| crystal | space group | experiment | theory | result |
|---|---|---|---|---|
| MnPd₁₂Sb₃ | P4/mmm, No. 123 | - | r2SCAN | net magnetic moment μ 0.0 μ_B/atom |
| Ag₄CaIn | F4̄3m, No. 216 | - | r2SCAN | K0 76 GPa |
| beta-cuprous aluminum tetrachloride | - | CuAlCl4 (P-42c): optical gap 4.3 eV (powder, diffuse reflectance edge) | HSE06 | calculated energy gap 4.6 eV |
| γ-Bi₂MoO₆ | - | band gap 2.8 eV | GW (G₀W₀@r2SCAN) | calculated minimum vertical gap between the valence and conduction bands 3.68 eV; quasi-particle pole strength at the valence band top 0.75; quasiparticle residue at the bottom of the conduction band 0.77; calculated band gap including spin-orbit coupling 3.62 eV; calculated direct gap Eg,dir with spin-orbit coupling included 3.66 eV |
| MgPt₄Si₃Y₂ | P4̄m2, No. 115 | - | r2SCAN | real part ε1 of the complex permittivity for 633 nm light -4.0; ε2 at 633 nm 10 |
| AuMn₂Pd₅ | Pbam, No. 55 | - | r2SCAN | volume 15 A^3/atom |
| HHfN | F4̄3m, No. 216 | - | r2SCAN | electron effective mass m* 0.49 m_e |
| AgS₂Sc | R3̄m, No. 166 | - | r2SCAN | electron effective mass m* 0.52 m_e |
| C₂₁H₁₅BiO₆ | R3, No. 146 | - | r2SCAN+rVV10 | Bi-site Vzz -18.4 ×10²¹ V/m²; η of the EFG at Bi 0.00; abs(CQ) for Bi 188 MHz; highest ν_NQR(Bi) 31.3 MHz |
| CaF₈MnZn₂ | I4̄, No. 82 | - | r2SCAN+U | opposite-spin valence band edge below the VBM 1.44 eV; opposite-spin CBM relative to the overall CBM 0.29 eV |
| MgMnO₇P₂ | P2₁/c, No. 14 | - | r2SCAN+U | Mg-site Vzz 2.33 ×10²¹ V/m²; η of the EFG at Mg 0.16; abs(CQ) for Mg 11.2 MHz; highest ν_NQR(Mg) 3.35 MHz; Mn-site Vzz 3.20 ×10²¹ V/m²; η of the EFG at Mn 0.78 |
| CrMn₃Ni₂O₂₄P₆ | P1, No. 1 | - | HSE06 | maximum absolute local magnetic moment on Mn (atomic-sphere integration) 3.28 μB; maximum absolute local magnetic moment on Cr (atomic-sphere integration) 2.41 μB; maximum absolute local magnetic moment on Ni (atomic-sphere integration) 1.76 μB |